Calculated properties

hafnium tungsten silicide (HfWSi) (space group P3m1, trigonal) by r2SCAN meta-GGA → mean atomic volume 17.8 Å³ per atom
gallium aluminum phosphide (Ga2AlP3) (space group I-4m2, tetragonal) by GFN1-xTB (tight binding) → mean atomic volume 22.1 Å³ per atom
β-WB by PET-MAD-S 1.6 (machine-learned potential) → mean atomic volume 10.3 Å³ per atom [measured: WB (I41/amd): volume 10.27 Å³/atom (diffraction)]
tantalum aluminum boride (TaAl2B6) (space group R-3m, rhombohedral) by DFT (PBEsol) → mean atomic volume 8.7 Å³ per atom
MgGeN2 (space group P3m1, trigonal), +1.5% biaxial strain parallel to (0001) by r2SCAN meta-GGA → mean atomic volume 12.3 Å³ per atom
LiSbTe2 (space group R-3m, rhombohedral) by rSCAN → mean atomic volume 28.8 Å³ per atom
zinc-blende ZnS (space group F-43m) by PW91 → mean atomic volume 20.2 Å³ per atom [measured: volume 20.51 Å³/atom (diffraction)]
CsCl-type PdCu, +1.5% biaxial strain parallel to (110) by DFT (PBE) → mean atomic volume 13.9 Å³ per atom [measured: unstrained PdCu (Pm-3m): volume 13.34 Å³/atom (diffraction)]
beta-NaN3, P = 1.5 GPa by r2SCAN meta-GGA → mean atomic volume 13.5 Å³ per atom
ZrVB2 (space group P4/mmm) by r2SCAN meta-GGA → mean atomic volume 12.2 Å³ per atom
Nb2BAs (space group P63/mmc, hexagonal) by PET-OMAD-S (machine-learned potential) → mean atomic volume 14.6 Å³ per atom
potassium zinc phosphide (KZnP) (space group P63/mmc, hexagonal) by DFT (PBEsol) → mean atomic volume 23.7 Å³ per atom [measured: volume 24.48 Å³/atom (diffraction)]
rutile SnO2, +1.5% biaxial strain parallel to (001) by DFT (PBEsol) → mean atomic volume 12.4 Å³ per atom [measured: unstrained SnO2 (P42/mnm): volume 11.92 Å³/atom (diffraction)]
cristobalite-type BPO4 (space group I-4, tetragonal) by DFT (PBEsol) → mean atomic volume 10.7 Å³ per atom [measured: volume 10.38 Å³/atom (diffraction)]
intermetallic Rh2CuAl (space group P4/mmm, tetragonal) by PET-OMAD-S (machine-learned potential) → mean atomic volume 12.7 Å³ per atom
ordered ZrTa0.5Nb0.5N2 (space group P-6m2, hexagonal) by PW91 → mean atomic volume 11.4 Å³ per atom
sodium aluminum silicide (NaAlSi) (space group P4/nmm, tetragonal), P = 6 GPa by DFT-LDA → mean atomic volume 17.9 Å³ per atom [measured: NaAlSi (P4/nmm) at ambient pressure: volume 21.03 Å³/atom (diffraction)]
zinc-blende GaP, +1.5% biaxial strain parallel to (001) by PBE+rVV10L → mean atomic volume 20.9 Å³ per atom [measured: unstrained GaP (F-43m): volume 20.24 Å³/atom (diffraction)]
intermetallic ZrCu (space group P4/nmm, tetragonal) by rVV10 → mean atomic volume 17.9 Å³ per atom
GaBP2 (space group P-4m2), +3% biaxial strain in the (001) plane by AM05 → mean atomic volume 16.1 Å³ per atom
intermetallic RhPtRuAl3 (space group P4mm, tetragonal) by DFT (PBEsol) → mean atomic volume 13.5 Å³ per atom
antifluorite K2Se (space group Fm-3m), at 4 GPa by DFT (PBE) → mean atomic volume 32.7 Å³ per atom [measured: K2Se (Fm-3m) at ambient pressure: volume 37.69 Å³/atom (diffraction)]
magnesium zinc oxide (Mg2ZnO3) (space group I4/mmm, tetragonal), +1.5% biaxial strain parallel to (001) by DFT (PBEsol) → mean atomic volume 9.7 Å³ per atom
CsAu (space group Pm-3m), -0.5% biaxial strain in the (001) plane by rSCAN → mean atomic volume 39.1 Å³ per atom [measured: unstrained CsAu (Pm-3m): volume 38.71 Å³/atom (diffraction)]